Formula	Space group	lab value	Method	Remark	E_f [eV per atom]
Mg2Cd2Se3S	P1	-	PBEsol+D3(BJ)	doubtful: it includes the strain energy of another functional's geometry	-0.8
Na2BaSrP2	P-4m2, no. 115	-	r2SCAN	-	-1.0
BeMg2CdTe4	P-42m, no. 111	-	PBEsol	-	-0.6
BiSbS2F2	Pmn2_1, no. 31	-	r2SCAN+D3(BJ)-ATM+SOC	-	-1.3
Ti3Bi2	R-3m, no. 166	-	r2SCAN	-	-0.2
ZrAgAl2	P4/mmm, no. 123	-	SCAN	-	-0.4
Pd2Al3Sn	Pn-3m	-	LDA	doubtful: it includes the strain energy of another functional's geometry	-0.5
Ta4CP2N	P-3m1, no. 164	-	PBEsol	-	-0.9
ZrSn6	Fm-3m	-	AM05	-	-0.1
TaNb3Ru6	Amm2, no. 38	-	PET-OMat-S (machine-learned potential)	-	-0.1
GaAlBi2	R3m, no. 160	-	rSCAN	doubtful: it includes the strain energy of another functional's geometry	0.0
YCo4Sn	Cmmm, no. 65	-	HSE06	-	-0.4
LaLu2In3	P4/mmm, no. 123	-	PET-OMat-S (machine-learned potential)	-	-0.4
SiWO5	C2/c, no. 15	-	r2SCAN	-	-2.6
FePt	P4/nmm, no. 129	FePt (P4/mmm): formation enthalpy -46 kJ/mol, or -0.2384 eV/atom (high-temperature direct synthesis calorimetry)	r2SCAN	doubtful: it relaxed to a cell whose proportions differ from the given one's by over 8%	-0.2
GaGe2P	I-42d	-	PET-OMat-S (machine-learned potential)	-	0.0